When the (110) surface plane of VSnS4 [Imma, No. 74] (9.8 Å slab) is calculated with GGA-PBEsol, the surface energy is 0.23 J/m2.
When NaCl-type SnTe is calculated with HISS, the calculated widest gap near the Fermi level is 0.343 eV and the calculated gap between filled and empty levels is 0.343 eV. When SnTe (Fm-3m) is measured, the band gap is 0.3 eV (NaCl type).
When a (101) film of Au2In (about 9 Å thick, with Bi for the outermost In) is calculated with GGA-PBEsol, the density of states within about 0.2 eV of the Fermi level is 0.397 states/eV per atom.
We ran r2SCAN+D4 on the Si(C) defect in beta-CdC2O4 (1/8 substitution) and found that its substitution energy is -2.01 eV.
When the (11-20) surface plane of UAuSn [P6_3/mmc, No. 194] (10.0 Å slab) is calculated with GGA-PBEsol, the surface energy is 1.05 J/m2.
When the (11-20) surface plane of RbNiInCl6 [P312, No. 149] (6.3 Å slab) is calculated with SOGGA, the magnetic moment is 0.22 μB/atom.
When the (110) surface plane of YZn4Ga2 [Cmmm, No. 65] (3.9 Å slab) is calculated with GGA-PBEsol, the work function is 4.39 eV.
We ran TM on a neutral Ag vacancy in Mg4RhPd2Ag [R-3m] (32-atom cell, from the pure elements) and found that its formation energy is 0.69 eV.
We ran r²SCAN on Ag substituting for Pd (site 1 of 4) in Hf2Pd9Sn [P4/mmm] (1 in 18) and found that its substitution energy is 1.07 eV.
When the neutral Vac(Sn) defect in Ca6Sn2O [Fm-3m, No. 225] (36-atom simulation cell) is calculated with r²SCAN (remark: doubtful: the moment doesn't fit the electron count, so bands are partly filled on this k-mesh), the calculated widest gap near the Fermi level is 0.227 eV and the calculated gap between filled and empty levels is 0.000 eV.
When Ti3Nb2C2N3 [I4/mmm] is calculated with GGA-PBEsol, the elastic constant C33 is 646.3 GPa, the elastic constant C44 is 152.8 GPa, the Poisson's ratio (Hill average) is 0.239, the longitudinal speed of sound in a polycrystal is 9.229 km/s, the transverse speed of sound in a polycrystal is 5.402 km/s and the elastic Debye temperature is 826.4 K.
When the neutral H(i) defect in Ta5Ru6Cu [Immm, No. 71] (24-atom simulation cell) is calculated with r2SCAN+SOC, the density of states within about 0.4 eV of the Fermi level is 0.523 states/eV per atom.
When the (10-10) surface plane of CsVMo2O8 [P-3m1, No. 164] (4.9 Å slab) is calculated with PBEsol+DMFT, the largest lasting moment of a d shell in the paramagnet is 0.838 μB and the largest instantaneous moment of a d shell is 1.693 μB.
We ran r²SCAN on a neutral Te-on-In antisite in CuInTe2 [R3m] (28-atom cell) and found that its mean outward shift of the defect site's first shell of neighbours is 0.178 Å and its largest shift of a host atom is 0.805 Å.
When half-Heusler ScNiSb is calculated with PET-OMat-S (machine-learned potential), the formation energy is -0.88 eV/atom.
When the (0001) surface plane of AuAl [P6_3/mcm, No. 193] (7.1 Å slab) is calculated with HSEsol, the calculated band gap is 0.00 eV. When bulk AuAl (phase not stated) is measured, the band gap is 0 eV (metallic, no gap).
When Ru substituting for Ge in Fe3Ge [Pm-3m] (1 in 8) is calculated with HSE (remark: doubtful), the net spin moment of the cell is 71.52 μB.
When RuCo2PtAl4 [R-3m, No. 166] is calculated with r²SCAN, the lowest optical phonon at the zone centre (negative if imaginary) is 120.4 cm⁻¹.
When the (010) surface of In5Se [Cm] (5.8 Å film) is calculated with MACE-MPA-0 (machine-learned potential), the surface energy is 0.29 J/m2.
We ran r²SCAN on Sc5Se4S [Immm, No. 71] and found that its formation energy is -1.88 eV/atom.
We ran GGA-PBEsol on the neutral Sc(Mo) defect in ScMo2Fe9 [R-3m, No. 166] (36-atom simulation cell) and found that its mean outward shift of the defect site's first shell of neighbours is 0.037 Å and its largest shift of a host atom is 0.065 Å.
When the (001) surface plane of RhPtPd4 [C2/m, No. 12] (12.6 Å slab) is calculated with GGA-PBEsol, the work function is 5.01 eV.
We ran vdW-DF-C09 on SrPd2As2P2 [Immm, No. 71] and found that its elastic Debye temperature is 203.3 K.
We ran r²SCAN on vanadium replacing Zr (8-fold site) in Zr5Ga3 [P6_3/mcm, No. 193] (1/20 substitution) and found that its substitution energy is 0.57 eV.
We ran HSE on Ga substituting for Ge in Pd6Cu2Ge [C2/m] (1 in 4) and found that its substitution energy is -0.44 eV.
When the (0001) surface plane of Sc4Ir3 [R-3m, No. 166] (14.6 Å slab) is calculated with GGA-PBEsol, the work function is 2.89 eV.
When Ca2CdAs2 [Cmc2_1, No. 36] is calculated with GAM, the calculated smallest direct gap is 0.892 eV. Experimentally, Ca2CdAs2 (Cmc21) has a band gap of 1.0 eV (UV/vis absorption).
We ran r²SCAN on the Li(Mg) defect in BaMgAg [Pnma, No. 62] (1/8 substitution) (remark: doubtful: the result may have an error that comes from the set-up or the analysis) and found that its mean distance from the doped site to its 4 nearest neighbours is 3.025 Å.
When the neutral Vac(Pd) defect (next to 4 Mg, 6 Pd and 4 Sc) in Mg2ScPd3 [P4/mmm, No. 123] (pure-element reservoirs, 24-atom supercell) is calculated with r2SCAN+SOC, the formation energy is 2.07 eV.
When the neutral Vac(La) defect in La2NiGeO6 [C2/m, No. 12] (30-atom simulation cell) is calculated with r²SCAN (remark: not the ground state), the mean outward shift of the defect site's first shell of neighbours is 0.253 Å and the largest shift of a host atom is 0.339 Å.
When a neutral F vacancy in KCuF3 [Pm-3m] (40-atom cell) is calculated with r2SCAN+rVV10, the density of states within about 0.4 eV of the Fermi level is 0.323 states/eV per atom.
When Ir substituting for Pt in Ti2Pt2Pd [P4/mbm] (1 in 12) is calculated with r²SCAN, the lattice constant a is 7.329 Å, the lattice constant c is 2.968 Å, the mean distance from the doped site to its 11 nearest neighbours is 2.724 Å and the change in volume per atom is -0.315 %.